Computed values

Formula  Symmetry  System  Theory  Remark  Result  lab value
InN$_4$Sc$_3$  C2/m, no. 12  -  GGA-PBEsol  -  wavenumber of the lowest-lying optical phonon at the Brillouin zone centre (negative if imaginary) 133.8 cm^-1; mean clamped-ion dielectric constant 9.694  -
tetragonal perovskite SRO  I4/mcm, no. 140  -  HSE  -  magnetic moment 0.4 μ_B/atom  SrRuO3 (orthorhombic): saturation moment per atom = 0.28 μB (low temperature)
MoSeTe  P$\bar{3}$m1, no. 164  under biaxial strain of -2.4% in the (0001) plane  PET-OMAD-S+D3(BJ) (machine-learned potential)  without LO-TO splitting  highest phonon wavenumber at q = 0 (without LO–TO splitting) 334 cm^-1  -
AlCu$_2$InO$_4$  P2/m, no. 10  -  GGA-PBE  -  theoretical minimum direct band gap 1.139 eV  -
Cd$_2$SeTe  R3m, no. 160  under biaxial strain of -3.6% in the (0001) plane  bond-order (force field)  -  cell volume per atom 29 Å^3/atom  -
B$_2$FeN$_3$  R32, no. 155  under biaxial strain of -2.4% in the (0001) plane  rev-vdW-DF2  -  magnetic moment 0.2 μ_B/atom  -
AlGa$_3$O$_6$  Cm, no. 8  -  GGA-PBE  -  density ρ 5.204 g/cm3; mean nearest-neighbor separation 1.878 Å; lattice parameter along the a axis 12.31 Å; b 3.040 Å; length of lattice vector c 5.838 Å; interaxial angle β in the conventional cell 104.0 °  -
CuFeMn2O6  R3  -  SevenNet-l3i5 (machine-learned potential)  -  cell volume per atom 10 Å^3/atom  -
GeO$_7$SiY$_2$  Cm, no. 8  -0.75% axial strain in the [001] direction  MACE-MPA-0 (machine-learned potential)  -  strain-induced change in total energy 0.256 meV/atom; applied uniaxial stress (σ > 0 for tension) -0.778 GPa  -
AsIn$_5$P$_4$  I$\bar{4}$, no. 82  -  GGA-PBEsol  -  second-order elastic constant C$_{13}$ 51.04 GPa; second-order elastic constant C$_{33}$ 91.49 GPa; second-order elastic constant C$_{44}$ 41.55 GPa; ν (Hill average) 0.292; Vickers hardness H$_V$ from an empirical formula 4.699 GPa; longitudinal wave velocity of the polycrystalline aggregate 4.626 km/s  -
CV$_2$  P$\bar{3}$m1, no. 164  under biaxial strain of +2.25% in the (0001) plane  r²SCAN  -  wavenumber of the lowest-lying optical phonon at the Brillouin zone centre (negative if imaginary) 202.5 cm^-1  -
Nb$_2$P$_3$Ta  Immm, no. 71  -  r²SCAN  -  cell volume per atom 16 Å^3/atom  -
rhombohedral lead zirconate  R3m, no. 160  -  HSE  -  theoretical VBM–CBM gap 4.2 eV  -
MoPt$_4$RuSi$_6$  Pm, no. 6  -  GGA-PBEsol  -  shortest Pt–X distance (X in the first shell) 2.360 Å; maximum first-shell bond length around platinum 2.921 Å  -
SrCaZr2O6  Imm2  -  SevenNet-0+D3(BJ) (machine-learned potential)  -  cell volume per atom 14 Å^3/atom  -
AlB$_3$N$_4$  Pmm2, no. 25  under 2 GPa  optB88-vdW  -  conduction-band effective mass 0.76 m0  -
HfMo$_2$N$_6$W$_3$  C2/m, no. 12  under biaxial strain of -1.2% in the (001) plane  GGA-PBE  -  theoretical VBM–CBM gap 0.0 eV  -
monoclinic sodium hydroxide  P2$_1$/m, no. 11  -3% axial strain in the [100] direction  PET-OMat-S (machine-learned potential)  -  strain-induced change in total energy 2.669 meV/atom; applied uniaxial stress (σ > 0 for tension) -2.591 GPa  -
O$_4$Sn$_3$Zn  Pmm2, no. 25  ordered, space group Pmm2, 45% unlike pairs  PBE+D3(BJ)  -  lattice parameter along the a axis 3.810 Å; b 7.774 Å; length of lattice vector c 4.702 Å; density ρ 5.788 g/cm3; mean nearest-neighbor separation 2.121 Å  -
Co$_3$Cs$_2$N$_2$S  P6/mmm, no. 191  -  DFT-LDA  -  magnetic moment 0.4 μ_B/atom  -
LuO$_3$Y  P2$_1$/m, no. 11  using the LaLuO$_3$ cell parameters  GGA-PBEsol  -  mean nearest-neighbor separation 2.243 Å; Y-site bond length averaged over the 6 nearest neighbours 2.366 Å  -
barium titanate (BaTiO$_3$)  Amm2, no. 38  -  PET-OMAD-S+D3(BJ) (machine-learned potential)  -  cell volume per atom 12 Å^3/atom  volume = 12.85 Å³/atom (diffraction)
lithium gallium selenide (LiGaSe$_2$)  Ama2, no. 40  -  GGA-PBE  -  hole effective mass (harmonic mean over directions) 0.604 m0; relative energy E$_{rel}$ (reference: I$\bar{4}$2d ordering) 54.34 meV/atom  -
Ag2Bi  R-3m  -  PET-OMAD-S (machine-learned potential)  -  bulk modulus K 76 GPa  -
Cd$_3$SeTe$_5$Zn$_3$  Cm, no. 8  -  GGA-PBE  -  theoretical VBM–CBM gap 0.4 eV  -
nickel oxide (NiO)  P4/nmm, no. 129  using the GeO cell parameters  optB88-vdW  -  DOS near E$_F$ (about ±0.4 eV) 1.202 states/eV per atom  -
BiNa$_3$Se$_3$  P2$_1$3, no. 198  under 2 GPa  HSE  -  theoretical VBM–CBM gap 2.4 eV  -
gallium telluride (GaTe)  -  2D sheet, +1% in-plane biaxial strain  DFT-LDA  -  conduction-band effective mass 0.26 m0  -
octalithium stannate (Li$_8$SnO$_6$)  R$\bar{3}$, no. 148  -  GGA-PBEsol  -  hole effective mass (harmonic mean over directions) 2.095 m0  -
Ga$_2$In$_3$P$_5$  I$\bar{4}$m2, no. 119  +2.4% axial strain in the [100] direction  DFT-LDA  -  theoretical VBM–CBM gap 0.8 eV  -
Nb$_2$O$_8$TiV  Cm, no. 8  +1.5% axial strain in the [001] direction  CHGNet 0.3.0 (machine-learned potential)  -  cell volume per atom 14 Å^3/atom  -
CSi5N8  R-3m  -  GFN1-xTB (tight binding)  doubtful  hole effective mass (harmonic mean over directions) 4.741 m0  -